{"formula": "GeSi9C2", "sg": "P3m1", "case": "+2.25% (0001) biaxial strain, out-of-plane dimension fixed", "xc": "PBE", "DOS within ~0.4 eV of E_F [states/eV per atom]": 0.078, "total energy per atom referenced to zero strain [meV atom⁻¹]": 10.60, "mean in-plane stress σ_∥ (positive = tensile) [GPa]": 4.275}
{"formula": "SrCd2Si2", "sg": "P-3m1", "xc": "PBEsol", "ΔE_f [eV/atom]": -0.03}
{"formula": "SiSn", "sg": "R-3m", "xc": "PBEsol", "calculated VBM–CBM gap [eV]": 0.28}
{"formula": "TaP4", "sg": "P4/mmm", "xc": "PBEsol", "bulk elastic modulus [GPa]": 137}
{"formula": "Co3GeSnS2", "sg": "R-3m", "xc": "PET-OMat-S (machine-learned potential)", "single-crystal elastic constant C44 [GPa]": 73.50, "Poisson's ratio (Hill)": 0.251, "polycrystalline P-wave velocity [km s⁻¹]": 5.135, "shear sound speed (polycrystalline) [km s⁻¹]": 2.963, "θ_D from the mean sound velocity [K]": 398.8}
{"formula": "ZrSnO4", "sg": "P-3m1", "case": "+1.5% equibiaxial strain in (0001)", "xc": "GW (G₀W₀@PBE)", "calculated direct gap E_g,dir [eV]": 3.326}
{"formula": "In2GaAl2Sb5", "sg": "Imm2", "xc": "PET-MAD-S 1.6+D3(BJ) (machine-learned potential)", "average volume per atom [Å^3/atom]": 30.9}
{"formula": "Sn3GeSi2", "sg": "P3m1", "xc": "PBE", "a-axis length [angstrom]": 4.321, "cell parameter along the c axis [angstrom]": 10.58, "density [g/cm^3]": 4.708, "mean nearest-neighbour distance [angstrom]": 2.570, "smallest first-neighbour distance of tin [angstrom]": 2.631, "longest Sn bond length in the first coordination shell [angstrom]": 2.868}
{"formula": "TaVSe5", "sg": "Pm", "case": "+2% equibiaxial strain in (001)", "xc": "PBE+D3(BJ)", "total energy per atom referenced to zero strain [meV atom⁻¹]": 2.122, "mean in-plane stress σ_∥ (positive = tensile) [GPa]": 0.606}
{"formula": "WMoS4", "sg": "P-6m2", "case": "uniaxially strained by +3.6% along [0001]", "xc": "GW (G₀W₀@LDA)", "calculated VBM–CBM gap [eV]": 1.50, "measured": "unstrained WMoS4 (alloy, P63/mmc): band gap 1.4 eV (photoluminescence at ambient conditions)"}
{"formula": "β-tritin tetranitride", "sg": "P6_3/m", "xc": "HSE06@PBE", "calculated direct gap E_g,dir [eV]": 1.306, "measured": "Sn3N4 (Fd-3m): band gap 1.6 eV (powder, soft X-ray absorption and emission spectroscopy)"}
{"formula": "Ti2RuAl3", "sg": "I-4m2", "xc": "PBEsol", "a-axis length [angstrom]": 4.024, "cell parameter along the c axis [angstrom]": 22.66, "density [g/cm^3]": 5.026, "mean nearest-neighbour distance [angstrom]": 2.665, "smallest first-neighbour distance of aluminum [angstrom]": 2.581, "longest Al bond length in the first coordination shell [angstrom]": 2.916}
{"formula": "tetragonal lead(II) titanate", "sg": "P4mm", "case": "+1.5% equibiaxial strain in (100)", "xc": "PBEsol", "calculated VBM–CBM gap [eV]": 1.64}
{"formula": "BaAl2TiO6", "sg": "P4/mmm", "case": "at the lattice parameters of SrAl2TiO6", "xc": "PBEsol", "m_e* [m₀]": 0.88}
{"formula": "Pt3SSe5", "sg": "P3m1", "case": "+3% (0001) biaxial strain, out-of-plane dimension fixed", "xc": "PBE+D3(BJ)", "DOS within ~0.2 eV of E_F [states/eV per atom]": 0.231, "total energy per atom referenced to zero strain [meV atom⁻¹]": 25.12, "mean in-plane stress σ_∥ (positive = tensile) [GPa]": 6.781}
{"formula": "Pt2PdRuSi4", "sg": "Pm", "xc": "PET-OMat-S (machine-learned potential)", "average volume per atom [Å^3/atom]": 14.9}
{"formula": "rutile SnO2", "sg": "P42/mnm", "xc": "r2SCAN", "bulk elastic modulus [GPa]": 208, "measured": "bulk modulus 212.31 GPa (rutile, 298 K, adiabatic, Hill average from single-crystal constants, ultrasonic pulse)"}
{"formula": "Ruddlesden-Popper Sr3Mo2O7", "sg": "I4/mmm", "xc": "PBEsol", "ΔE_f [eV/atom]": -2.59}
{"formula": "Ga2AlAs3", "sg": "Imm2", "case": "+1% equibiaxial strain in (001)", "xc": "PBEsol+D3(BJ)", "m_e* [m₀]": 0.06}
{"formula": "S", "sg": "P3221", "case": "-3% uniaxial strain along [1-100]", "xc": "LDA", "calculated direct gap E_g,dir [eV]": 1.899}
{"formula": "Sn2SeTe", "case": "two-dimensional crystal", "xc": "r2SCAN", "remark": "doubtful: the k-points may have missed a band edge, or a crossing of bands", "calculated VBM–CBM gap [eV]": 1.05}
{"formula": "zirconium(IV) carbide (ZrC)", "sg": "R-3m", "xc": "PET-OMAD-S (machine-learned potential)", "average volume per atom [Å^3/atom]": 16.6, "measured": "ZrC (Fm-3m): volume 12.98 Å³/atom (298 K, diffraction)"}
{"formula": "Hf2ZrTiO8", "sg": "Pm", "case": "uniaxial ε_[001] = -3.6%, ε_⊥ = 0", "xc": "PBEsol", "uniaxial stress (+ tensile, − compressive) [GPa]": -8.994}
{"formula": "InGa3Al2As6", "sg": "P3m1", "xc": "MACE-MPA-0 (machine-learned potential)", "ΔE_f [eV/atom]": -0.36}
{"formula": "TiNbAl2", "sg": "P3m1", "xc": "PBE", "average volume per atom [Å^3/atom]": 17.2}
{"formula": "TbCo2Ni3", "sg": "Cmmm", "case": "-2% equibiaxial strain in (100)", "xc": "PET-OMat-S (machine-learned potential)", "total energy per atom referenced to zero strain [meV atom⁻¹]": 8.434, "mean in-plane stress σ_∥ (positive = tensile) [GPa]": -5.090}
{"formula": "SnSi2Ge3", "sg": "P3m1", "xc": "GFN1-xTB (tight binding)", "remark": "without LO-TO splitting", "ω_max(Γ) [cm^-1]": 350}
{"formula": "TiMoN", "sg": "I-4m2", "xc": "PET-MAD-S 1.6 (machine-learned potential)", "ΔE_f [eV/atom]": -0.96}
{"formula": "Sc2InGaO6", "sg": "R3", "xc": "SCAN", "directionally averaged hole effective mass (harmonic mean) [m₀]": 1.835}
{"formula": "PbPS3", "case": "sheet, on the lattice of SnPS3", "xc": "optB86b-vdW", "ionisation energy [eV]": 6.24}
{"formula": "MgSc2SnO6", "sg": "Imm2", "xc": "r2SCAN", "m_e* [m₀]": 0.44}
{"formula": "PtNiCuAl", "sg": "P4mm", "xc": "MACE-MPA-0 (machine-learned potential)", "min. optical phonon freq. at Γ (imag. as negative) [cm^-1]": 132.6}